Simulation summary

At the HSE06 level, Ba4Zn intermetallic in I4/mmm, #139 shows a mean atomic volume of 53.7 Å³/atom.

At the HSE06 level, TaAl3 intermetallic in P63/mmc, #194 shows a mean atomic volume of 15.8 Å³/atom. In the lab, TaAl3 (I4/mmm) shows a volume of 15.75 Å³/atom (293 K, diffraction).

According to PBEsol, B4InNP4 in R3m, #160 has a mean atomic volume of 12.4 Å³/atom.

According to r2SCAN, Nb5Mo intermetallic in Cmmm, #65 has a mean atomic volume of 17.6 Å³/atom.